Calculated properties

HISS gives BaZnSn (C2/m) a volume per atom of 29.0 Å3/atom. As measured, BaZnSn (P63/mmc) has a volume of 31.37 Å³/atom (diffraction).
DFT-LDA gives Sn3S4Te2 (P3m1) a volume per atom of 24.3 Å3/atom.
r2SCAN meta-GGA predicts that NaLiO (Cmmm, orthorhombic) has a volume per atom of 12.5 Å3/atom.
DFT (PBEsol) predicts that BaInAlGe₂ (P3m1, trigonal) has a volume per atom of 26.0 Å3/atom.